ordered Sc0.5Al0.5N in P3m1, #156, constrained to the GaAlN2 lattice / GGA-PBE / avg. NN distance r_NN: 1.905 Å / mean bond length between the Sc site and its 4 nearest neighbours: 1.995 Å
Al4Co in I4/m, #87, +1.6% uniaxial deformation along [001] / PET-OMat-S (machine-learned potential) / volume: 14.3 Å^3/atom
Ga3V3N8 in Pm, +1.5% uniaxial strain along [001] / GGA-PBEsol / a-axis length: 7.690 Å / cell parameter along the b axis: 3.175 Å / c: 8.080 Å / volumetric mass density: 4.489 g/cm³ / avg. NN distance r_NN: 1.821 Å / shortest Ga–neighbor distance in the first coordination shell: 1.892 Å
Co3PtSi4 in R3, #146 / GGA-PBE / E_f: -0.51 eV/atom
AsGePPb in R3m, #160, constrained to the PbSnPAs lattice / HSE06@PBE (remark: doubtful: the gap is so narrow that the bands may be crossed or inverted) / computed band-gap energy: 0.03 eV
2H delafossite copper aluminum oxide / CHGNet 0.3.0 (machine-learned potential) / volume: 10.2 Å^3/atom; vs lab value: volume = 9.99 Å³/atom (diffraction)
AgMn6N2Zn in P4/mmm, #123 / LDA / E_f: -0.25 eV/atom
Ge3PbSi2 in I-4m2, #119, I-4m2 ordering / GGA-PBE / a-axis length: 4.118 Å / c: 17.92 Å / volumetric mass density: 5.259 g/cm³ / avg. NN distance r_NN: 2.504 Å